{"compound": "tetragonal GeSi3TaW", "space_group": "P4mm", "system": "+0.8% biaxial strain in the (100) plane", "method": "r2SCAN meta-GGA", "cell length c [Å]": 8.130, "ρ_calc [g cm⁻³]": 9.967, "average nearest-neighbour interatomic distance [Å]": 2.650, "min. Ta–1NN distance [Å]": 2.669, "maximum distance from Ta to its first-shell neighbors [Å]": 2.759, "ε⊥ (normal to the (100) plane) [%]": -0.611}
{"compound": "tetragonal RuSn2", "space_group": "I4/mcm", "system": "-1.6% biaxial strain in the (100) plane", "experiment": "unstrained RuSn2 (I4/mcm): a = 6.389, c = 5.693 Å (diffraction)", "method": "r2SCAN meta-GGA", "cell length c [Å]": 5.675, "ρ_calc [g cm⁻³]": 9.772, "average nearest-neighbour interatomic distance [Å]": 2.765, "min. Sn–1NN distance [Å]": 2.765, "maximum distance from Sn to its first-shell neighbors [Å]": 3.539, "ε⊥ (normal to the (100) plane) [%]": 1.200}
{"compound": "rhombohedral Al2AsIn3N4", "space_group": "R3m", "system": "-1% biaxial strain in the (10-10) plane", "method": "DFT (PBEsol)", "cell length c [Å]": 43.34, "ρ_calc [g cm⁻³]": 5.715, "average nearest-neighbour interatomic distance [Å]": 2.038, "min. In–1NN distance [Å]": 2.126, "maximum distance from In to its first-shell neighbors [Å]": 2.177, "ε⊥ (normal to the (10-10) plane) [%]": 0.888}
{"compound": "Cd4HgSeTe4", "space_group": "I-4", "system": "-2.4% uniaxial strain along [110]", "method": "HSE06 hybrid DFT", "cell length c [Å]": 6.561, "ρ_calc [g cm⁻³]": 6.100, "average nearest-neighbour interatomic distance [Å]": 2.750, "min. Se–1NN distance [Å]": 2.672, "maximum distance from Se to its first-shell neighbors [Å]": 2.676, "strain averaged over the two transverse directions [%]": 0.877}
{"compound": "B11 CuTi", "system": "-2.4% biaxial strain in the (100) plane", "experiment": "unstrained CuTi (amorphous): density = 6.25 g/cm³; unstrained CuTi (γ, B11, P4/nmm): a = 3.11, c = 5.89 Å", "method": "r2SCAN meta-GGA", "cell length c [Å]": 5.721, "ρ_calc [g cm⁻³]": 6.692, "average nearest-neighbour interatomic distance [Å]": 2.570, "min. Cu–1NN distance [Å]": 2.537, "maximum distance from Cu to its first-shell neighbors [Å]": 2.656, "ε⊥ (normal to the (100) plane) [%]": 2.908}
{"compound": "CaSnO3", "space_group": "R-3", "system": "-1% uniaxial strain along [11-20]", "experiment": "unstrained CaSnO3 (R-3): a = 5.487, c = 15.287 Å (diffraction); unstrained CaSnO3 (perovskite type, Pnma): density = 5.572 g/cm³ (X-ray cell volume)", "method": "HSE06 hybrid DFT", "cell length c [Å]": 15.37, "ρ_calc [g cm⁻³]": 5.161, "average nearest-neighbour interatomic distance [Å]": 2.093, "min. Ca–1NN distance [Å]": 2.283, "maximum distance from Ca to its first-shell neighbors [Å]": 2.477, "strain averaged over the two transverse directions [%]": 0.345}
{"compound": "β-silicon nitride", "system": "-2.25% uniaxial strain along [11-20]", "experiment": "unstrained Si3N4 (hexagonal, P63/m): a = 7.608, c = 2.911 Å (298 K, hexagonal form with the shorter c axis); unstrained Si3N4 (β, P63/m): density = 3200 kg/m³", "method": "r2SCAN meta-GGA", "cell length c [Å]": 2.914, "ρ_calc [g cm⁻³]": 3.234, "average nearest-neighbour interatomic distance [Å]": 1.723, "min. N–1NN distance [Å]": 1.718, "maximum distance from N to its first-shell neighbors [Å]": 1.739, "strain averaged over the two transverse directions [%]": 0.615}
{"compound": "rhombohedral CdMgS4Zn2", "space_group": "R3m", "system": "-1.2% uniaxial strain along [11-20]", "method": "r2SCAN meta-GGA", "cell length c [Å]": 38.96, "ρ_calc [g cm⁻³]": 3.794, "average nearest-neighbour interatomic distance [Å]": 2.372, "min. Cd–1NN distance [Å]": 2.489, "maximum distance from Cd to its first-shell neighbors [Å]": 2.534, "strain averaged over the two transverse directions [%]": 0.376}
{"compound": "tetragonal lead titanate", "system": "-0.75% uniaxial strain along [110]", "experiment": "unstrained PbTiO3 (tetragonal perovskite, P4mm): a = 3.899, c = 4.153 Å (298 K)", "method": "r2SCAN meta-GGA", "remark": "doubtful: two programs disagree under PBEsol", "cell length c [Å]": 4.436}
{"compound": "3R-molybdenum diselenide", "system": "+1.5% uniaxial strain along [1-100]", "experiment": "unstrained MoSe2 (2H, P63/mmc): density = 6.98 g/cm³; unstrained MoSe2 (3R, R3m): a = 3.292, c = 19.392 Å", "method": "HSE06+D3", "cell length c [Å]": 19.54, "ρ_calc [g cm⁻³]": 6.926, "average nearest-neighbour interatomic distance [Å]": 2.506, "min. Mo–1NN distance [Å]": 2.505, "maximum distance from Mo to its first-shell neighbors [Å]": 2.519, "strain averaged over the two transverse directions [%]": -0.357}
{"compound": "rhombohedral Mg3O4Zn", "space_group": "R-3m", "system": "-0.8% uniaxial strain along [1-100]", "method": "r2SCAN meta-GGA", "cell length c [Å]": 29.22, "ρ_calc [g cm⁻³]": 4.503, "average nearest-neighbour interatomic distance [Å]": 2.089, "min. Zn–1NN distance [Å]": 2.121, "maximum distance from Zn to its first-shell neighbors [Å]": 2.139, "strain averaged over the two transverse directions [%]": 0.175}
{"compound": "tetragonal AgAu2Zn", "space_group": "P4/mmm", "system": "at 9 GPa", "method": "r2SCAN meta-GGA", "remark": "doubtful: two programs disagree under PBEsol", "cell length c [Å]": 7.136}